DFT results

barium zinc oxide BaZnO2 (P3121), -1% [1-100] uniaxial strain by PET-MAD-S 1.6 (machine-learned potential) -> average volume per atom 17 Å^3/atom [lab value: unstrained BaZnO2 (P3121): volume = 16.84 Å³/atom (diffraction)]
Nb5As2P3 (P-6m2) by r2SCAN -> average volume per atom 17 Å^3/atom
Ta3Cu2 intermetallic (I4/mmm) by HSE06 -> average volume per atom 16 Å^3/atom
palladium iridium silicide PdIr2Si2 (P-3m1) by r²SCAN+rVV10 -> average volume per atom 14 Å^3/atom
indium gallium aluminum nitride In2GaAl2N5 (R3m) by HISS -> average volume per atom 12 Å^3/atom
Ag4SnSb (P4/mmm), +0.5% biaxial strain in the (110) plane by PBEsol -> average volume per atom 20 Å^3/atom
Co2LaGeSi (I4mm) by PBEsol -> average volume per atom 16 Å^3/atom
BiKFr2H2F4 (I4/mmm) by MS-PBEl -> average volume per atom 24 Å^3/atom